Computed values

DFT-PBE run on SnPbSSe (R3m), Sn-site Li, 25% Li doping finished: lattice parameter a = 4.204 angstrom, lattice constant c = 20.55 angstrom, ⟨d⟩ from the doped site to its 6 NNs = 2.879 angstrom, atomic volume change ΔΩ/Ω_0 = -4.882 %
DFT-r2SCAN run on Pt6TeSe10S, 2D slab (remark: doubtful: it includes the strain energy of another functional's geometry) finished: enthalpy of mixing from the two-dimensional end members Pt3Se5S and Pt3TeSe5 of the same structure type = -0.357 meV atom⁻¹
r²SCAN+D3(BJ) run on W2Se3S (Cm), 2D slab, layer count 1 finished: conduction band minimum below the vacuum level = 3.69 eV
DFT-PBEsol run on Al3GaIn2N6 (Cm), neutral missing N atom (next to 3 Al and 1 In), supercell size: 36 atoms finished: average outward relaxation of the first-neighbor shell around the defect = 0.015 angstrom, greatest distance moved by any host atom = 0.293 angstrom
DFT-PBE run on CsCl-type FeTi finished: near-Fermi-level density of states (DOS, window half-width ≈ 0.4 eV) = 0.412 states/eV per atom
PBE+D3(BJ) run on Sn5S7Se3 (Cm), 2D slab, layer count 1 (remark: doubtful) finished: electron effective mass = 0.36 mₑ
LAK run on AlSc2N3 (001) surface (Cmcm), film thickness 8.7 Å finished: ionization potential (IP) = 3.76 eV
DFT-r2SCAN run on SnZn4SiO8 (F-43m), O-site P (1-fold site), 1/32 substitution finished: substitution energy = 5.83 eV
PET-OMat-S (machine-learned potential) run on 2H-WSe2 (P63/mmc), neutral missing W atom, 24-atom simulation cell, W-rich chemical potentials (remark: doubtful: it includes the strain energy of another functional's geometry) finished: formation energy = 4.18 eV
rVV10 run on 3R-MoSSe, 2D slab, 2 ML finished: cleavage energy = 0.52 J/m^2
DFT-PBEsol run on SiC (C2/m), (100) surface, 10.0 Å film finished: calculated electronic band gap = 0.57 eV [measured: bulk SiC (hexagonal, P63mc): band gap 2.86 eV (single crystal)]
PW91 run on fcc In (001) surface, film thickness 7.2 Å (remark: doubtful: it includes the strain energy of another functional's geometry) finished: surface energy γ = 0.29 J/m^2 [measured: In (I4/mmm): mean surface energy 0.63 J/m² (generally measured just below the melting point)]
DFT-PBEsol run on Ti3WAl8 (Amm2) finished: lattice parameter a = 7.883 angstrom, b lattice parameter = 3.885 angstrom, lattice constant c = 12.02 angstrom
DFT-PBEsol run on WGeSi (I4mm), W-site vanadium, 20% V doping finished: near-Fermi-level density of states (DOS, window half-width ≈ 0.4 eV) = 0.259 states/eV per atom
HSE06@PBE run on orthorhombic tridymite (SiO2) (C2221) finished: calculated minimum vertical band gap = 7.295 eV [measured: SiO2 (P42/mnm): optical gap 8.75 eV (single crystal, 290 K, optical absorption threshold)]
DFT-PBEsol run on FeSi-type BeAu finished: lattice parameter a = 4.658 angstrom [measured: a = 4.67 Å (β, FeSi type (B20))]